Calculated properties

Compound; Symmetry; System; Theory; Remark; Result; experimental value
SrTiVO5; No. 15; Ba_Sr, sublattice concentration 1/4; r2SCAN+D3(BJ)-ATM; -; net spin magnetization integrated over the cell 4 μB; -
Ti3Ni3GeSi2; No. 189; (10-10) face, t_film = 5.3 Å; DFT-PBEsol; -; average DOS within approximately ±0.2 eV of the Fermi level 1.159 states/eV per atom; -
MgGa2GeN4; No. 121; -; DFT-r2SCAN; -; "lattice parameter a 4.574 Å; unit-cell parameter c 8.814 Å"; -
HfPd8Al2; No. 71; (001) face, t_film = 6.1 Å; DFT-HSE06; -; average DOS within approximately ±0.2 eV of the Fermi level 0.290 states/eV per atom; -
Zr2Ti2VN5; R-3m; -; DFT-HSE06; doubtful: the cell's symmetry or starting geometry may have kept it from a lower structure; average DOS within approximately ±0.4 eV of the Fermi level 0.365 states/eV per atom; -
AgIn5Te8; No. 111; Se_Te (next to 1 Ag and 2 In), sublattice concentration 1/16; evGW0@r2SCAN; -; "calculated largest E_g near the Fermi energy 1.046 eV; calculated HOMO-LUMO energy gap ΔE_HL 1.046 eV"; undoped AgIn5Te8 (P-42m): band gap 1.11 eV (optical)
ordered Mg0.125Hg0.5Zn0.375S; No. 156; neutral Zn_Hg (site 2 of 4), vs. pure elements, 48 atoms/cell; MACE-MPA-0+D3(BJ) (machine-learned potential); -; E_f -1.43 eV; -
Ag4HgGe2S7; No. 9; Mn_Ag (site 2 of 4), sublattice concentration 1/8; DFT-HSE06; -; "calculated largest E_g near the Fermi energy 0.854 eV; calculated HOMO-LUMO energy gap ΔE_HL 0.371 eV; net spin magnetization integrated over the cell 4 μB; largest atomic spin magnetic moment 4.398 μB"; -